Calculated properties

tetragonal KBiF4 (space group I4_1/amd)
functional: DFT-r2SCAN
formation energy per atom: -2.8 eV atom⁻¹

tetragonal RaSrO2 (space group P4/nmm)
functional: DFT-r2SCAN
formation energy per atom: -2.7 eV atom⁻¹

cubic Zr2ReRh (space group Fm-3m)
functional: r2SCAN+rVV10
formation energy per atom: -0.6 eV atom⁻¹

tetragonal Nd8CdS9F8 (space group I4/mmm)
functional: DFT-r2SCAN
formation energy per atom: -3.1 eV atom⁻¹

Li2SnF6 (space group P-31m)
functional: r2SCAN+rVV10
formation energy per atom: -3.0 eV atom⁻¹

trigonal BiAlTeO6 (space group P312)
functional: r2SCAN+D4
formation energy per atom: -1.9 eV atom⁻¹

orthorhombic LaYS3 (space group Pnma)
functional: r2SCAN+rVV10
formation energy per atom: -2.5 eV atom⁻¹

orthorhombic LuIrGe2 (space group Immm)
functional: DFT-r2SCAN
formation energy per atom: -0.8 eV atom⁻¹

tetragonal CsRh2BiSb (space group I4mm)
functional: DFT-PBE
formation energy per atom: -0.4 eV atom⁻¹

half-Heusler HfPdSn
functional: r2SCAN+rVV10
formation energy per atom: -0.8 eV atom⁻¹

L12 YAl3 (space group Pm-3m)
functional: DFT-r2SCAN
formation energy per atom: -0.4 eV atom⁻¹
observed: YAl3 (P63/mmc): formation enthalpy = -186 kJ/mol (give or take 0.019, at 298 K, by high-temperature Calvet calorimetry)

monoclinic Li8HgCd3Cl16 (space group C2/m)
functional: r2SCAN+rVV10
formation energy per atom: -1.7 eV atom⁻¹

triclinic Y10Mg11Ga12O44 (space group P-1)
functional: DFT-r2SCAN
formation energy per atom: -2.9 eV atom⁻¹

cubic LaPd (space group Fm-3m)
functional: DFT-r2SCAN
formation energy per atom: -0.8 eV atom⁻¹
observed: LaPd (Cmcm): formation enthalpy = -0.79 eV/atom (298 K, high temperature calorimetry)

hexagonal Gd3Sc3Pd2Ge (space group P-62m)
functional: DFT-PBE
formation energy per atom: -0.6 eV atom⁻¹

vacancy-ordered double perovskite Cs2PtBr6 (space group Fm-3m)
functional: r2SCAN+rVV10
formation energy per atom: -1.2 eV atom⁻¹

CsNO2 (space group Cm)
functional: r2SCAN+rVV10
formation energy per atom: -1.0 eV atom⁻¹
observed: CsNO2 (Pm-3m): formation enthalpy = -85 kcal/mol (298 K)

tetragonal AlSbO4 (space group P-42_1m)
functional: DFT-r2SCAN
formation energy per atom: -2.3 eV atom⁻¹

monoclinic Fe3AsP2 (space group P2_1/c)
functional: DFT-r2SCAN
formation energy per atom: -0.3 eV atom⁻¹

rhombohedral SrPtF6 (space group R-3)
functional: DFT-r2SCAN
formation energy per atom: -2.6 eV atom⁻¹

LaBiNiO6 (space group P312)
functional: r2SCAN+U
formation energy per atom: -1.7 eV atom⁻¹

tetragonal LaNb4 (space group P4/nmm), non-spin-polarized
functional: DFT-PBE
formation energy per atom: 0.1 eV atom⁻¹

hcp Cd
functional: DFT-r2SCAN
formation energy per atom: 0.0 eV atom⁻¹
observed: Cd (α): formation enthalpy = -0.14 kcal/mol, or -0.00607 eV/atom (298 K, relative to γ-Cd)

tetragonal KCoO2 (space group P4/nmm)
functional: r2SCAN+rVV10
formation energy per atom: -1.5 eV atom⁻¹